Task: estimate the DD-r²SCANH with spin-orbit coupling result for B1 FRb.
Answer: computed band gap 11.20 eV
Measurements on FRb (Fm-3m) find a band gap of 10.4 eV.

Q: What does HSE06 give for AlBMg3N4 in P2/m, #10?
A: The computed band gap is 3.68 eV.

Task: estimate the HSEsol result for CuPt-ordered GaAs0.5P0.5.
Answer: computed band gap 1.89 eV
When GaAs0.5P0.5 (alloy, F-43m) is measured, the band gap is 2.0 eV (300 K).

Task: estimate the HSE06 result for ArKTeF7 in Cmcm.
Answer: computed band gap 5.47 eV

Task: estimate the HSE06 result for AuCs5Sn4 in P-4m2, #115.
Answer: computed band gap 0.67 eV

Q: What does HSE06 give for NaNbMo2Se3 in P21/m?
A: The computed band gap is 0.00 eV.

Task: estimate the r2SCAN result for Cl3Y in P63/m, #176.
Answer: computed band gap 4.45 eV

Q: What does r2SCAN give for KAg2PS4 in I-42m?
A: The computed band gap is 1.60 eV.
Experiment gives KAg2PS4 (I-42m) an optical gap of 2.92 eV (at an unstated temperature, from a Tauc plot).

Q: What does HSE06 give for Cs2TiS3 in C2/m?
A: The computed band gap is 2.55 eV.

Task: estimate the PBE result for L21 AlCu2Mn.
Answer: computed band gap 0.00 eV
Measurements on AlCu2Mn (Fm-3m) find a band gap of 0 eV (Heusler, metallic, no gap).

Task: estimate the HSE06 result for BaCdGa4O8 in Imm2, #44.
Answer: computed band gap 4.03 eV

Task: estimate the HSE06 result for F6LiP in R-3, #148.
Answer: computed band gap 10.79 eV